Computed values

Calculations on K2Au2SnS4 in P-1 with r2SCAN meta-GGA yield a unit cell dimension a of 7.365 Å, a unit-cell edge length b of 8.288 Å, a c of 9.175 Å, a lattice angle β of 82.50 ° and an interaxial angle gamma of 68.62 °. Calculations on sulvanite (Cu3VS4) with PBE+D3 yield a highest zone-centre mode frequency (LO/TO splitting included) of 447 cm^-1. With DFT-LDA, we obtain for hexavanadium tridecaoxide (V6O13) in C2/m a rigidity modulus μ of the isotropic aggregate of 78.1 GPa, an effective isotropic Young modulus Y of 208 GPa, an isotropic Poisson's ratio of 0.332, an elastic stiffness constant C11 of 320 GPa, an elastic stiffness constant C12 of 196 GPa and an elastic stiffness constant C13 of 99.5 GPa. Calculations on scheelite-type barium molybdate with RPBE (remark: the highest polar mode's) yield a Γ-point TO mode frequency of 777 cm^-1. Calculations on Pt2B in P6_3/mmc with r²SCAN+D3 yield a unit cell dimension a of 2.912 Å and a c of 10.298 Å. Calculations on titanite (calcium titanium silicate) in C2/c with r²SCAN+rVV10 yield an elastic stiffness constant C33 of 260 GPa, an elastic stiffness constant C44 of 50.8 GPa and an elastic stiffness constant C66 of 68.5 GPa. When CrSi (P213) is measured, the volume is 12.33 Å³/atom (diffraction). Calculations on CrSi in P213 with revTPSS yield a mean atomic volume of 11.8 Å³/atom. With optB88-vdW, we obtain for dicalcium nitride (Ca2N) in R-3m a rigidity modulus μ of the isotropic aggregate of 16.4 GPa, an effective isotropic Young modulus Y of 42.9 GPa, an isotropic Poisson's ratio of 0.307, an elastic stiffness constant C11 of 105 GPa, an elastic stiffness constant C12 of 29.3 GPa and an elastic stiffness constant C13 of 7.0 GPa. Experiment gives NiP2 (C2/c) a band gap of 0.5 eV (monoclinic, polycrystal, thermal gap, extrapolated to 0 K, resistivity versus temperature). Calculations on monoclinic nickel diphosphide with B3LYP yield a theoretical band gap of 1.84 eV. With HSE06+D3, we obtain for calcite-type FeBO3 in R-3c (remark: D3 may have made this false; in its own antiferromagnetic order) a net magnetization of 0.00 μ_B/atom. Calculations on Al2W3O12 in Pbcn with DFT-LDA yield a highest zone-centre mode frequency (LO/TO splitting included) of 1062 cm^-1. In experiments on CaAl4O7 (C2/c), the volume is 12.42 Å³/atom (295 K, diffraction). Calculations on grossite (calcium dialuminate) with r²SCAN0 yield a mean atomic volume of 12.2 Å³/atom. As measured, Ba6BiB3S12 (P21/c) has a volume of 25.68 Å³/atom (293 K, diffraction). With r²SCAN0, we obtain for Ba6BiB3S12 in P21/c a mean atomic volume of 25.9 Å³/atom. Calculations on lithium metagermanate (Li2GeO3) in Cmc2_1 with revPBE+D3 yield an incompressibility of 75 GPa. Experiment gives KMnF3 (Pm-3m) a shear modulus of 30.96 GPa (perovskite, single crystal, 298 K, Hill average of single-crystal constants, ultrasonic pulse), a Poisson's ratio of 0.294 (perovskite, single crystal, 298 K, Hill average of single-crystal constants, ultrasonic pulse), a C11 of 114.6 GPa (cubic, single crystal, Brillouin scattering) and a C12 of 39.7 GPa (perovskite, 293 K, sound velocity). Calculations on cubic perovskite KMnF3 in Pm-3m with HSE06 hybrid DFT yield a rigidity modulus μ of the isotropic aggregate of 30.5 GPa, an effective isotropic Young modulus Y of 79.3 GPa, an isotropic Poisson's ratio of 0.301, an elastic stiffness constant C11 of 119 GPa, an elastic stiffness constant C12 of 40.0 GPa and an elastic stiffness constant C13 of 40.0 GPa. In experiments on NaNbO3 (Pbcm), the formation enthalpy is -1315.9 kJ/mol (298 K). With DFT-LDA, we obtain for P-phase sodium niobate a formation energy from the elements of -2.81 eV atom⁻¹. Calculations on zinc phosphorus trisulfide (Zn2P2S6) in C2/m with RPBE yield a mean atomic volume of 26.6 Å³/atom. With vdW-DF3-opt2, we obtain for niobium triselenide (NbSe3) in P2_1/m a unit cell dimension a of 10.031 Å, a unit-cell edge length b of 3.479 Å, a c of 15.531 Å and a lattice angle β of 108.09 °. As measured, In4(P2S6)3 (P21/c) has a volume of 22.39 Å³/atom (diffraction). With AM05, we obtain for In4(P2S6)3 in P2_1/c (remark: it relaxed far from the starting structure) a mean atomic volume of 37.7 Å³/atom. In experiments on CuAlO2 (R-3m), the static permittivity is 5.5 (single crystal, along c, polarized infrared reflectance). With DFT (PBEsol), we obtain for delafossite CuAlO2 in R-3m a static dielectric constant of 9.7. Experiment gives RbAuCl4 (C2/c) b = 5.902 Å (crystal structure determination, on the paper's own axes). Calculations on rubidium tetrachloroaurate (RbAuCl4) in C2/c with DFT (PBE) yield a unit cell dimension a of 12.720 Å, a unit-cell edge length b of 6.059 Å, a c of 10.436 Å and a lattice angle β of 102.00 °. In the lab, VSi2 (P6422) shows a volume of 12.82 Å³/atom (diffraction). With r²SCAN+rVV10, we obtain for C40 VSi2 in P6422 a mean atomic volume of 12.4 Å³/atom. With r2SCAN meta-GGA, we obtain for CsYTe3O8 in R-3 a cohesive energy of 4.46 eV atom⁻¹. Calculations on cubic rubidium borohydride in F-43m with r2SCAN meta-GGA yield a rigidity modulus μ of the isotropic aggregate of 8.76 GPa, an effective isotropic Young modulus Y of 21.9 GPa, an isotropic Poisson's ratio of 0.247, an elastic stiffness constant C11 of 35.0 GPa, an elastic stiffness constant C12 of 4.1 GPa and an elastic stiffness constant C13 of 4.1 GPa. As measured, AgFeSe2 (I-42d) has a band gap of 0.23 eV (chalcopyrite). Calculations on chalcopyrite AgFeSe2 in I-42d (geometry: r2SCAN) with G₀W₀@HSE06 with spin-orbit coupling yield a theoretical band gap of 1.75 eV. In the lab, Ni3S2 (R32) shows a formation enthalpy of -200 kJ/mol (298 K, thermochemical tables). With revPBE+D3, we obtain for heazlewoodite (nickel subsulfide) (remark: D3 may have made this false) a formation energy from the elements of -0.44 eV atom⁻¹. In experiments on WCl6 (R-3), a = 6.088, c = 16.68 Å (α). Calculations on WCl6 in R-3 with r²SCAN0 yield a unit cell dimension a of 6.292 Å and a c of 17.238 Å. Measurements on RbBiGeS4 (P21/c) find a volume of 27.41 Å³/atom (153 K, diffraction). Calculations on RbBiGeS4 in P2_1/c with MS2 yield a mean atomic volume of 27.6 Å³/atom. Calculations on hexagonal lutetium manganite in P6_3cm with DFT (PBE) yield a rigidity modulus μ of the isotropic aggregate of 73.5 GPa, an effective isotropic Young modulus Y of 191 GPa, an isotropic Poisson's ratio of 0.299, an elastic stiffness constant C11 of 217 GPa, an elastic stiffness constant C12 of 107 GPa and an elastic stiffness constant C13 of 121 GPa. Measurements on TaC (Fm-3m) find a shear modulus of 221 GPa, a Young's modulus of 538 GPa (preferred value), a Poisson's ratio of 0.24 (298 K), a C11 of 595 GPa (B1, single crystal, ultrasonics) and a C12 of 150 GPa (B1, single crystal, neutron data). Calculations on B1 tantalum carbide with BEEF-vdW yield a rigidity modulus μ of the isotropic aggregate of 219 GPa, an effective isotropic Young modulus Y of 536 GPa, an isotropic Poisson's ratio of 0.225, an elastic stiffness constant C11 of 728 GPa, an elastic stiffness constant C12 of 123 GPa and an elastic stiffness constant C13 of 123 GPa. With rev-vdW-DF2, we obtain for Cd2SiO4 in Fddd a rigidity modulus μ of the isotropic aggregate of 41.1 GPa, an effective isotropic Young modulus Y of 111 GPa, an isotropic Poisson's ratio of 0.346, an elastic stiffness constant C11 of 181 GPa, an elastic stiffness constant C12 of 64.6 GPa and an elastic stiffness constant C13 of 128 GPa. Measurements on Cs2CrO4 (Pnma) find a formation enthalpy of -1429 kJ/mol, or -2.116 eV/atom (orthorhombic). Calculations on cesium chromate (Cs2CrO4) in Pnma with PET-OMATPES (a learned potential that was trained on r²SCAN), at its own relaxed structure and not DFT's yield a formation energy from the elements of -2.17 eV atom⁻¹.